DFT results

SG4 predicts that Cs3RbNa2P2 in P3m1 (remark: without LO-TO splitting) has a highest phonon wavenumber at q = 0 (without LO–TO splitting) of 180 cm⁻¹.

PBEsol gives Al3Co2Ni in P4/mmm, No. 123 (remark: without LO-TO splitting) a highest phonon wavenumber at q = 0 (without LO–TO splitting) of 391 cm⁻¹.

PBEsol predicts that LiAg2BiCl6 in R3 (remark: without LO-TO splitting) has a highest phonon wavenumber at q = 0 (without LO–TO splitting) of 250 cm⁻¹.

PBEsol predicts that PbSi5C4Ge2 in P3m1, No. 156 (remark: without LO-TO splitting) has a highest phonon wavenumber at q = 0 (without LO–TO splitting) of 825 cm⁻¹.

SG4 gives omega-phase titanium (uniaxially strained by +2.4% along [1-100]) (remark: without LO-TO splitting) a highest phonon wavenumber at q = 0 (without LO–TO splitting) of 225 cm⁻¹.

PBEsol gives Al3In2P4Sb in R3m, No. 160 (biaxial ε∥ = -1%, (11-20) plane) (remark: without LO-TO splitting) a highest phonon wavenumber at q = 0 (without LO–TO splitting) of 445 cm⁻¹.

r2SCAN gives Bi2SbS in R-3m, No. 166 (remark: without LO-TO splitting) a highest phonon wavenumber at q = 0 (without LO–TO splitting) of 164 cm⁻¹.

PBEsol gives Al2Sr3As4 in C2/c, No. 15 (at 0.5 GPa) (remark: without LO-TO splitting) a highest phonon wavenumber at q = 0 (without LO–TO splitting) of 347 cm⁻¹.

r2SCAN predicts that 3R-silver indium oxide (uniaxially strained by +1% along [11-20]) (remark: without LO-TO splitting) has a highest phonon wavenumber at q = 0 (without LO–TO splitting) of 608 cm⁻¹. As measured, unstrained AgInO2 (3-layer polytype, R-3m) has a highest zone-centre phonon of 614 cm⁻¹ (powder, Raman).

PBEsol predicts that BaMn2Sn2 in I4/mmm (+2.25% shear strain between [100] and [001]) (remark: doubtful: a reported test of magnetic order or of stability may not show what is said of it; without LO-TO splitting) has a highest phonon wavenumber at q = 0 (without LO–TO splitting) of 219 cm⁻¹.

r2SCAN gives Ga2AlNAs2 in Imm2, No. 44 (+2.25% uniaxial deformation along [100], cell otherwise fixed) (remark: without LO-TO splitting) a highest phonon wavenumber at q = 0 (without LO–TO splitting) of 459 cm⁻¹.

HSE06 predicts that YLaSeS in R3m, No. 160 (remark: without LO-TO splitting) has a highest phonon wavenumber at q = 0 (without LO–TO splitting) of 297 cm⁻¹.

r2SCAN gives La4PAsBiSb in P2/m, No. 10 (remark: without LO-TO splitting) a highest phonon wavenumber at q = 0 (without LO–TO splitting) of 204 cm⁻¹.

GFN1-xTB (tight binding) gives Sn3Ge5 in Cm, No. 8 (remark: without LO-TO splitting) a highest phonon wavenumber at q = 0 (without LO–TO splitting) of 251 cm⁻¹.

HSE06 gives HgAg2GeS4 in I-42m, No. 121 (biaxial ε∥ = -2%, (001) plane) (remark: without LO-TO splitting) a highest phonon wavenumber at q = 0 (without LO–TO splitting) of 393 cm⁻¹.

HSE12 predicts that Sc2GeO5 in Cmc2_1, No. 36 (remark: without LO-TO splitting) has a highest phonon wavenumber at q = 0 (without LO–TO splitting) of 943 cm⁻¹.

PBEsol predicts that MoTa2Hf in P4/mmm, No. 123 (remark: without LO-TO splitting) has a highest phonon wavenumber at q = 0 (without LO–TO splitting) of 206 cm⁻¹.

PBEsol gives Pb4Cr in Im-3m, No. 229 (remark: not the ground state; without LO-TO splitting) a highest phonon wavenumber at q = 0 (without LO–TO splitting) of 184 cm⁻¹.

r2SCAN gives SnAg2MgSe4 in I-42m, No. 121 (biaxial ε∥ = -0.5%, (100) plane) (remark: without LO-TO splitting) a highest phonon wavenumber at q = 0 (without LO–TO splitting) of 280 cm⁻¹.

rev-vdW-DF2 gives Sc2PbS4 in R-3m, No. 166 (remark: without LO-TO splitting) a highest phonon wavenumber at q = 0 (without LO–TO splitting) of 337 cm⁻¹.

SevenNet-0 (machine-learned potential) gives SnHgCu2Se2Te2 in Fmm2, No. 42 (remark: without LO-TO splitting) a highest phonon wavenumber at q = 0 (without LO–TO splitting) of 178 cm⁻¹.

PBEsol predicts that AgInSnSe4 in I-4 (remark: without LO-TO splitting) has a highest phonon wavenumber at q = 0 (without LO–TO splitting) of 231 cm⁻¹.

LDA gives rock-salt zinc oxide (+1% uniaxial deformation along [001], cell otherwise fixed) (remark: without LO-TO splitting) a highest phonon wavenumber at q = 0 (without LO–TO splitting) of 247 cm⁻¹. Experiment gives unstrained ZnO (P63mc) a highest zone-centre phonon of 551.7 cm⁻¹ (single crystal, 10 K, inelastic neutron scattering).

PBEsol predicts that La2PTe in P4/mmm, No. 123 (remark: without LO-TO splitting) has a highest phonon wavenumber at q = 0 (without LO–TO splitting) of 201 cm⁻¹.

HISS predicts that CuBaPF in P4/nmm, No. 129 (constrained to the BaMnPF lattice) (remark: without LO-TO splitting) has a highest phonon wavenumber at q = 0 (without LO–TO splitting) of 252 cm⁻¹.

PET-OMAD-S (machine-learned potential) predicts that ZnCd3Se3Te in Cm, No. 8 (at 3 GPa) (remark: without LO-TO splitting) has a highest phonon wavenumber at q = 0 (without LO–TO splitting) of 215 cm⁻¹.

PET-OMAD-S (machine-learned potential) gives RbLi2PBr6 in R-3 (remark: without LO-TO splitting) a highest phonon wavenumber at q = 0 (without LO–TO splitting) of 346 cm⁻¹.

HSE06 predicts that Al2AgCuCo4 in Cmmm, No. 65 (remark: without LO-TO splitting) has a highest phonon wavenumber at q = 0 (without LO–TO splitting) of 303 cm⁻¹.

HSE06 predicts that YLaS2 in R-3m, No. 166 (remark: without LO-TO splitting) has a highest phonon wavenumber at q = 0 (without LO–TO splitting) of 282 cm⁻¹.

PBEsol gives InHHfF6 in P1 (remark: without LO-TO splitting) a highest phonon wavenumber at q = 0 (without LO–TO splitting) of 1576 cm⁻¹.

PBEsol predicts that GaIn3NSb3 in R3m, No. 160 (remark: without LO-TO splitting) has a highest phonon wavenumber at q = 0 (without LO–TO splitting) of 496 cm⁻¹.

r2SCAN gives Ga3AlN2Sb2 in P3m1, No. 156 (remark: without LO-TO splitting) a highest phonon wavenumber at q = 0 (without LO–TO splitting) of 680 cm⁻¹.